cesium lead hydride CsPbH (R-3m)
functional: r2SCAN meta-GGA
V/N: 35.6 Å3/atom

TlF (thallium fluoride) (I4_1/amd)
functional: rev-vdW-DF2
V/N: 23.1 Å3/atom
experimental value: TlF (Pma2): volume 21.63 Å³/atom (diffraction)

KOCN (potassium cyanate) (Amm2)
functional: r2SCAN meta-GGA
V/N: 19.5 Å3/atom

ZrPoO4 (C2/c)
functional: r2SCAN meta-GGA
V/N: 12.9 Å3/atom

neodymium cobalt aluminum oxide Nd2CoAlO6 (P2_1/c)
functional: r²SCAN+U
V/N: 10.7 Å3/atom

BaSrNH (R3m)
functional: r²SCAN+rVV10
V/N: 21.1 Å3/atom

La-Th compound La3Th (P4/mmm)
functional: r2SCAN meta-GGA
V/N: 35.6 Å3/atom

HfSeCl2 (Immm)
functional: r²SCAN+D4
V/N: 26.5 Å3/atom